When MgPbSSe (P3m1) is calculated with HSE03, the calculated smallest valence-to-conduction band gap at the same k-point is 2.215 eV.

When Ba2BiTaO6 (R-3) (+1% biaxial strain in the (0001) plane) is calculated with HSE, the calculated smallest valence-to-conduction band gap at the same k-point is 3.638 eV. In the lab, Ba2BiTaO6 (R-3) shows a band gap of 3.2 eV (film, 40 nm, optical absorption).

We ran HSE06@PBE on Al4Sb3P (P-43m) (+2% strain applied along the [111] axis) and found that its calculated smallest valence-to-conduction band gap at the same k-point is 1.470 eV.

When ZrO2 (Pca21) (biaxial ε∥ = +1%, (100) plane) is calculated with HSE, the calculated smallest valence-to-conduction band gap at the same k-point is 5.660 eV. As measured, unstrained ZrO2 (monoclinic, P21/c) has a smallest direct gap of 5.3 eV (electron energy loss spectroscopy).

When monoclinic AlNbO4 (+1.2% strain applied along the [100] axis) is calculated with GGA-PBEsol, the calculated smallest valence-to-conduction band gap at the same k-point is 3.822 eV.

We ran GGA-PBEsol on Na2CaOF2 (P4/mmm) (biaxial ε∥ = +1%, (001) plane) and found that its calculated smallest valence-to-conduction band gap at the same k-point is 2.148 eV.

We ran PBE0@PBE on Li8GeO6 (P63cm) and found that its calculated smallest valence-to-conduction band gap at the same k-point is 6.482 eV.

We ran PBE+D3(BJ) on AlIn2GaO6 (R3) (biaxial ε∥ = -3%, (0001) plane) and found that its calculated smallest valence-to-conduction band gap at the same k-point is 2.410 eV.